First-principles data

Compound  Space group  System  Functional  Computed band gap [eV]  measured
K3BSb2  C2/c  on the lattice of K3BAs2  HSE12  1.75  -
MgScTa  I4mm  -  HSEsol  0.00  -
ordered Sc<sub>2</sub>S<sub>0.5</sub>Se<sub>0.5</sub>Te<sub>2</sub>  #8  -  evGW0@PBEsol  1.66  -
Mg<sub>2</sub>PbZnS<sub>4</sub>  #156  -  DFT (r2SCAN)  1.52  -
ordered NaSe<sub>0.5</sub>S<sub>0.5</sub>  #186  biaxial ε<sub>∥</sub> = +1.6%, (10-10) plane  QSGW  3.35  -
BaPbTi<sub>2</sub>O<sub>6</sub>  #38  under 5 GPa  DFT (r2SCAN)  2.46  -
Ti<sub>3</sub>SbO<sub>2</sub>  #164  under 12 GPa  hybrid DFT (HSE06)  0.00  -
L12 Ni<sub>3</sub>Fe  #221  biaxial ε<sub>∥</sub> = +3%, (111) plane  hybrid DFT (HSE06)  0.00  -
In2GaAs3  I4/mmm  -  DFT (LDA)  0.00  -
Pd<sub>6</sub>Ga  #148  -  HISS  0.00  -
K2I3BrF2  I4mm  -  hybrid DFT (HSE06)  1.71  -
Ti<sub>3</sub>NbC<sub>3</sub>  #63  -  DFT (r2SCAN)  0.00  -
AuCl<sub>3</sub> (gold trichloride)  #14  -  evGW@r²SCAN  3.93  -
ordered Hf<sub>0.5</sub>Zr<sub>0.5</sub>IrCoCd  #115  -  DFT (LDA)  0.00  -
Ba<sub>2</sub>Cu<sub>2</sub>Cd<sub>2</sub>S<sub>5</sub>  #12  -  DFT (r2SCAN)  1.49  band gap 2.21 eV (UV-vis diffuse reflectance)
HfIrIn5  P4/mmm  -  HISS  0.00  -
Ti3Fe4Ga  P4/mmm  +4.5% biaxial strain in the (001) plane  WC  0.00  -
wurtzite gallium(III) phosphide  #186  -  B1WC  2.20  GaP (P63mc): band gap 2.19 eV (nanostructure, film, 10 K, photoluminescence excitation)
MgCdZn<sub>4</sub>S<sub>2</sub>Se<sub>4</sub>  #1  -  hybrid DFT (HSE06)  2.56  -
InPSTe<sub>2</sub>  #44  -  hybrid DFT (HSE06)  0.00  -
ordered Zn<sub>0.2</sub>Hg<sub>0.8</sub>Se<sub>0.4</sub>Te<sub>0.6</sub>  #119  -  hybrid DFT (HSE06)  0.23  -
Hf4NbFe5  P4/mmm  spins alternating (110) planes  MGGAC  0.00  -
V<sub>3</sub>IrRh  #65  -  DFT (r2SCAN)  0.00  -
ordered TiS<sub>0.2</sub>SeTe<sub>0.8</sub>  #156  -  rev-vdW-DF2  0.00  -